{"formula": "Cd5S2Se2Te", "sg": "Imm2", "xc": "Stillinger-Weber (force field)", "volume per atom [Å³/atom]": 27.6}
{"formula": "ordered In0.5Al0.5N", "sg": "Cm", "case": "biaxially strained by +1.2% in the (100) plane", "xc": "GGA-PBEsol", "volume per atom [Å³/atom]": 13.0}
{"formula": "zinc blende ZnTe", "experiment": "volume = 28.22 Å³/atom (diffraction)", "xc": "GGA-PBE", "volume per atom [Å³/atom]": 29.5}
{"formula": "YScInN3", "sg": "Imm2", "xc": "GGA-PBEsol", "volume per atom [Å³/atom]": 12.7}
{"formula": "Cu2InGaO4", "sg": "P-6m2", "xc": "r2SCAN+D4", "volume per atom [Å³/atom]": 12.2}
{"formula": "LiCrTe2", "sg": "P-3m1", "xc": "GGA-PBEsol", "volume per atom [Å³/atom]": 22.2}
{"formula": "ZrTiO4", "sg": "Cmmm", "case": "-1% biaxial strain in the (001) plane", "xc": "rigid-ion Morse (force field)", "volume per atom [Å³/atom]": 11.5}
{"formula": "AuAlTe2", "sg": "P-3m1", "xc": "r²SCAN", "volume per atom [Å³/atom]": 24.5}
{"formula": "Mg2PCl", "sg": "R3m", "xc": "PET-OMat-S+D3(BJ) (machine-learned potential)", "volume per atom [Å³/atom]": 24.2}
{"formula": "AsI3", "sg": "P63", "experiment": "AsI3 (R-3): volume = 40.19 Å³/atom (diffraction)", "xc": "r2SCAN+D3(BJ)", "volume per atom [Å³/atom]": 41.1}
{"formula": "PbSrHfNbO6", "sg": "F-43m", "case": "-1% biaxial strain in the (001) plane", "xc": "GGA-PBEsol", "volume per atom [Å³/atom]": 13.2}
{"formula": "rock salt LiCl", "experiment": "volume = 17.00 Å³/atom (diffraction)", "xc": "vdW-DF-C09", "volume per atom [Å³/atom]": 16.6}
{"formula": "NiCO3", "sg": "R-3c", "case": "uniaxial [11-20] strain of +2%", "experiment": "unstrained NiCO3 (R-3c): volume = 9.05 Å³/atom (diffraction)", "xc": "r²SCAN", "volume per atom [Å³/atom]": 9.0}
{"formula": "Hg2Cd2S3Se", "sg": "P3m1", "xc": "GGA-PBE", "volume per atom [Å³/atom]": 27.5}
{"formula": "ordered MnS0.5Te0.5", "sg": "Pm", "xc": "GGA-PBEsol", "volume per atom [Å³/atom]": 21.8}
{"formula": "Nb2S5", "sg": "Pmmn", "xc": "DFT-LDA", "volume per atom [Å³/atom]": 24.5}